{"formula": "TiNi2Si2", "sg": "I4/mmm", "xc": "r2SCAN+rVV10", "E_form [eV/atom]": -0.7}
{"formula": "ZnTlAlSe3Te", "sg": "P1", "case": "(001)-plane biaxial strain: -1.5%, cell clamped out of plane", "xc": "B3LYP", "remark": "without LO-TO splitting", "maximum zone-center phonon frequency (no LO-TO splitting) [cm⁻¹]": 346}
{"formula": "MgMnPt2", "sg": "Pmmm", "case": "at 1.5 GPa", "xc": "PBEsol+SOC", "net magnetization [Bohr magnetons per atom]": 0.0}
{"formula": "Mg4TeO7", "sg": "R3", "xc": "DFT-PBEsol", "highest zone-center phonon frequency of the computed cell [cm⁻¹]": 796.4}
{"formula": "ordered Cd0.8Hg0.2Te", "sg": "R3m", "xc": "DFT-HSE06", "calculated energy band gap [eV]": 1.0, "experiment": "Cd0.8Hg0.2Te (alloy, F-43m): band gap = 1.05 eV (300 K, optical transmission)"}
{"formula": "Sn3PO4F3", "sg": "R3", "xc": "DFT-r2SCAN", "remark": "without LO-TO splitting", "maximum zone-center phonon frequency (no LO-TO splitting) [cm⁻¹]": 1046, "experiment": "highest zone-centre phonon = 1058 cm⁻¹ (powder, FTIR absorption in KBr)"}
{"formula": "Sr2CuO2F2", "sg": "I4/mmm", "xc": "r2SCAN+rVV10", "near-Fermi-level density of states (DOS, window half-width ≈ 0.2 eV) [states/eV per atom]": 0.102}
{"formula": "AsSeI", "sg": "P3m1", "xc": "rev-vdW-DF2", "elastic stiffness c13 [GPa]": 11.54, "elastic stiffness c33 [GPa]": 30.52, "elastic stiffness c44 [GPa]": 10.18, "polycrystalline Poisson's ratio ν (Hill average)": 0.258}
{"formula": "MgZn2Te3", "sg": "Cmc21", "xc": "DFT-r2SCAN", "ε(0)": 9}
{"formula": "ScAlO3 (scandium orthoaluminate)", "sg": "Pmc21", "xc": "DFT-r2SCAN", "softest optical mode frequency at q = 0 (negative if unstable) [cm⁻¹]": 130.2, "isotropic average of the lattice thermal conductivity tensor at 300 K [W/mK]": 5.298, "Tr(κL)/3 at 300 K with zero isotopic mass variance [W/mK]": 5.300}
{"formula": "WMoPt2", "sg": "P4/mmm", "xc": "DFT-r2SCAN", "softest optical mode frequency at q = 0 (negative if unstable) [cm⁻¹]": 91.37}
{"formula": "Sr2Pd2Ag", "sg": "Immm", "case": "+1.5% shear strain between [010] and [100]", "xc": "MACE-MPA-0 (machine-learned potential)", "softest optical mode frequency at q = 0 (negative if unstable) [cm⁻¹]": 64.57}
{"formula": "AgBi3O6", "sg": "P2/m", "case": "on the lattice of CuBi3O6", "xc": "DFT (LDA)", "calculated energy band gap [eV]": 0.6}
{"formula": "InGaAl2N4", "sg": "R-3m", "xc": "PET-OMAD-S+D3(BJ) (machine-learned potential)", "volume [Å³ per atom]": 9}
{"formula": "CaLa2Zn", "sg": "P4/mmm", "case": "(100) plane strained biaxially by +0.8%", "xc": "DFT-HSE06", "softest optical mode frequency at q = 0 (negative if unstable) [cm⁻¹]": 77.22}
{"formula": "Ra2YMoO6", "sg": "Fm-3m", "case": "(001) plane strained biaxially by -1.5%", "xc": "GAM", "volume [Å³ per atom]": 15}
{"formula": "BaCd2", "sg": "Fd-3m", "case": "using the BaIn2 cell parameters", "xc": "LAK", "near-Fermi-level density of states (DOS, window half-width ≈ 0.2 eV) [states/eV per atom]": 0.939}
{"formula": "FeNiAl2", "sg": "P4/mmm", "case": "using the FePdAl2 cell parameters", "xc": "MACE-MPA-0 (machine-learned potential)", "softest optical mode frequency at q = 0 (negative if unstable) [cm⁻¹]": 128.0}
{"formula": "CoNi2", "sg": "I4/mmm", "case": "-0.5% biaxial strain in the (001) plane", "xc": "DFT-PBEsol", "net magnetization [Bohr magnetons per atom]": 1.0}
{"formula": "luzonite Ga0.75Al0.25As", "sg": "P-43m", "xc": "DFT-r2SCAN", "mass per unit volume [g/cm^3]": 4.884, "average nearest-neighbor distance [angstrom]": 2.453, "lattice parameter a [angstrom]": 5.669, "mean distance between the arsenic site and the 4 closest atoms [angstrom]": 2.455}
{"formula": "NbNiSi", "sg": "P63mc", "xc": "PET-OMat-S (machine-learned potential)", "E_form [eV/atom]": -0.6}
{"formula": "MgNb2O5", "sg": "Cmcm", "xc": "DFT-r2SCAN", "softest optical mode frequency at q = 0 (negative if unstable) [cm⁻¹]": -207.9}
{"formula": "WRu3Al2", "sg": "P4/mmm", "xc": "DFT-PBEsol", "volume [Å³ per atom]": 14}
{"formula": "W2PtPd3", "sg": "Pmm2", "xc": "optB88-vdW", "volume [Å³ per atom]": 15}
{"formula": "ordered SnS0.5Te0.5", "sg": "Cm", "xc": "DFT-PBEsol", "mean distance between the tin site and the 6 closest atoms [angstrom]": 3.010}
{"formula": "NbRh5", "sg": "Cmmm", "case": "(001) plane strained biaxially by -1.2%", "xc": "DFT-r2SCAN", "distance from Nb to its farthest first-shell neighbor [angstrom]": 2.734, "strain component in the direction normal to (001) [%]": 1.108}
{"formula": "BaCaNiSbO6", "sg": "F-43m", "xc": "DFT-r2SCAN", "volume [Å³ per atom]": 12}
{"formula": "CsHg2InSe4", "sg": "I222", "xc": "vdW-DF3-opt2", "electron effective mass m* [m_0]": 0.26}
{"formula": "ZrSi5N8", "sg": "F-43m", "xc": "DFT-r2SCAN", "volume [Å³ per atom]": 9}
{"formula": "NaLaRuH6", "sg": "F-43m", "case": "applied [001]–[110] shear of +6.75%", "xc": "DFT-r2SCAN", "strain energy [meV per atom]": 5.240, "shear component of the stress tensor [GPa]": 2.295}
{"formula": "Ag4BC", "sg": "P4/mmm", "xc": "PBEsol+D3(BJ)", "near-Fermi-level density of states (DOS, window half-width ≈ 0.4 eV) [states/eV per atom]": 0.477}
{"formula": "Ca2LaInN", "sg": "P4/mmm", "xc": "DFT-PBEsol", "remark": "without LO-TO splitting", "maximum zone-center phonon frequency (no LO-TO splitting) [cm⁻¹]": 234}